Calculated properties

[PET-OMAD-S (machine-learned potential)] MoCo (P4/mmm): average volume per atom = 13 Å³/atom
[PBE] PbNbO3 (Pm-3m, cubic): a = 4.076 Å, theoretical density = 8.537 g/cm3, mean nearest-neighbour distance = 2.207 Å
[PBEsol] InScO3 (C2/m, monoclinic): average volume per atom = 13 Å³/atom
[PET-OMat-S (machine-learned potential)] CrMoB8 (C2/m): enthalpy of formation = -0.2 eV atom⁻¹
[PBEsol] AgAl (P-6m2, hexagonal), +2.4% biaxial strain in (0001), no Poisson relaxation: average DOS within approximately ±0.2 eV of the Fermi level = 0.261 states/eV per atom, mean Fermi speed = 9.660 10⁵ m/s, strain energy per atom = 13.03 meV atom⁻¹, direction-averaged in-plane stress σip (positive for tension) = 4.941 GPa
[PBE] AgCoO2 (P4/mmm) (remark: not the ground state): theoretical density = 7.194 g/cm3, mean nearest-neighbour distance = 2.177 Å, a = 3.079 Å, cell length c = 4.840 Å, shortest Ag–X distance (X any atom) = 2.177 Å
[LDA] SrPbTi2O6 (Pmm2, orthorhombic), +4.5% shear, axes [001] and [100]: theoretical band-gap energy = 2.1 eV; vs measured: Pb0.5Sr0.5TiO3 (alloy): optical gap 3.55 eV (film)
[PBE] InGaAlAs3 (P3m1, trigonal): enthalpy of formation = -0.3 eV atom⁻¹
[optB88-vdW] Ag2CoAl (P3m1, trigonal), at 2.5 gigapascals: total magnetic moment per atom = 0.3 μB per atom
[r2SCAN] GeSiO4 (Cmmm), +3% uniaxial strain along [010], other dimensions held (remark: doubtful: it includes the strain energy of another functional's geometry): strain energy per atom = 14.53 meV atom⁻¹
[LDA] B2NAs (P-3m1), on the lattice of B2NP: average DOS within approximately ±0.2 eV of the Fermi level = 0.183 states/eV per atom
[PBE] alpha-cristobalite SiO2: average volume per atom = 15 Å³/atom; vs measured: volume 14.27 Å³/atom (296 K, diffraction)
[PET-OMat-S (machine-learned potential)] AgNiSn (I4/mmm, tetragonal): average volume per atom = 17 Å³/atom
[PET-MAD-S 1.6 (machine-learned potential)] HfZr2TiO8 (Pm), +0.5% uniaxial strain along [001]: strain energy per atom = 0.052 meV atom⁻¹, longitudinal stress in uniaxial tension (+) or compression (−) = 0.177 GPa
[PBEsol] NaMoO2 (R-3m, rhombohedral): average DOS within approximately ±0.2 eV of the Fermi level = 0.264 states/eV per atom, mean Fermi speed = 6.345 10⁵ m/s
[PBEsol] Ge2HfN4 (Pm, monoclinic) (remark: doubtful): enthalpy of formation = -0.6 eV atom⁻¹
[Stillinger-Weber (force field)] CdZnSe2 (P-4m2, tetragonal): K0 = 59 GPa
[SevenNet-0+D3(BJ) (machine-learned potential)] LuIn3O6 (R3, rhombohedral) (remark: without LO-TO splitting): highest Γ-point phonon frequency = 577 cm-1
[HSE06] Cd2SeTe (R3m): theoretical direct band gap = 1.100 eV
[PBE] SnSi2Ge3 (I-4m2): C44 = 53.20 GPa
[vdW-DF-cx] Sr2CaTi2O7 (I4mm, tetragonal): hole conductivity effective mass (directional harmonic mean) = 1.329 m0
[PBE0@PBE] KLaHf2O6 (Pmm2): theoretical direct band gap = 6.472 eV
[PBEsol] SrAl2TiO6 (P4/mmm, tetragonal): hole conductivity effective mass (directional harmonic mean) = 0.621 m0
[PBEsol] CsSrCl3 (Cm, monoclinic): shortest Cs–neighbor distance in the first coordination shell = 3.666 Å